Computed values

[MACE-MPA-0 (machine-learned potential)] wurtzite SiC, started as wurtzite: energy relative to the R3m structure = 6.77 meV/atom
[PBE+D3(BJ)] S4 W1 Zr1 (space group P-3m1, no. 164): volume = 19.4 Å³/atom
[PET-OMat-S (machine-learned potential)] Co3 Fe1 Mn1 Ni3 (space group Pmmm, no. 47) (remark: without LO-TO splitting): top optical phonon = 280 cm-1
[DFT (LDA)] Ge1 O8 Si2 Ti1 (space group P3m1, no. 156), at 10 GPa: volume = 18.0 Å³/atom
[DFT-r2SCAN] kyanite (Al2SiO5) (space group P-1): hole mass (harmonic mean over directions) = 2.408 m_e
[DFT-PBEsol] As1 In4 P3 (space group R3m, no. 160), +2.25% shear strain between [1-100] and [0001]: mean distance to the nearest neighbour = 2.554 Å, shortest distance from In to its first shell of neighbours = 2.545 Å, longest distance from In to its first shell of neighbours = 2.630 Å
[DFT (LDA)] anyuiite (AuPb2): theoretical band gap = 0.00 eV; vs experiment: band gap = 0 eV (a metal, no gap)
[PET-OMat-S (machine-learned potential)] C3 Sn2 Ta3 Ti2 (space group P3m1, no. 156) (remark: without LO-TO splitting): top optical phonon = 663 cm-1
[PET-OMat-S (machine-learned potential)] Mn1 Te1 (space group Cmc2_1, no. 36), +1.5% uniaxial strain along [010]: volume = 32.4 Å³/atom; vs experiment: unstrained Mn1 Te1 (P63/mmc): volume = 25.25 Å³/atom (diffraction)
[DFT-r2SCAN] ferroelectric orthorhombic ZrO2: density = 5.987 g/cm³, mean distance to the nearest neighbour = 2.068 Å, lattice constant a = 5.286 Å, lattice constant b = 5.073 Å, lattice constant c = 5.098 Å, shortest distance from Zr to another atom = 2.038 Å; vs experiment: a = 5.26, b = 5.068, c = 5.077 Å (diffraction, on the paper's own axes); ZrO2 (monoclinic, P21/c): density = 5.65 g/cm³
[MACE-MPA-0 (machine-learned potential)] Al1 In3 O6 (space group R-3, no. 148): volume = 12.1 Å³/atom
[PET-MAD-S 1.6 (machine-learned potential)] Mo6 Ta1 (space group Fmmm, no. 69): lowest optical phonon at the zone centre (negative if imaginary) = 58.83 cm⁻¹